monoclinic AgInGa2 [C2/m] by AM05 => volume 19.3 Å3/atom
rhombohedral NiCu3 [R-3m], -1% (0001) biaxial strain by LDA => volume 10.4 Å3/atom
monoclinic PdCu5Sn2 [Pm] by r2SCAN => volume 14.4 Å3/atom
rhombohedral Hf2Si3C5 [R3m], +2% (0001) biaxial strain by PET-OMat-S (machine-learned potential) => volume 13.1 Å3/atom
tetragonal In2PAs [P-4m2], at a pressure of 2 GPa by TPSS => volume 26.8 Å3/atom
FeNiB [Fmmm], -1% biaxial strain in the (100) plane by MACE-MPA-0 (machine-learned potential) => volume 8.8 Å3/atom
tetragonal Ni2Cu2N [P4/mmm] by PBEsol => volume 10.4 Å3/atom
cubic Li2PdIn [F-43m] by r2SCAN => volume 16.1 Å3/atom
HfSi2O6 [C2/c] by MACE-MPA-0 (machine-learned potential) => volume 13.0 Å3/atom
Pt [Fm-3m] by rSCAN => volume 15.4 Å3/atom; vs experiment: volume = 15.08 Å³/atom (diffraction)
hexagonal Pd6GeSi2 [P-6], uniaxial strain ∥ [0001]: -0.75% by PET-MAD-S 1.6 (machine-learned potential) => volume 14.4 Å3/atom
tetragonal K2ReF4Cl2 [P4/mmm], at a pressure of 6 GPa by SevenNet-l3i5 (machine-learned potential) => volume 16.3 Å3/atom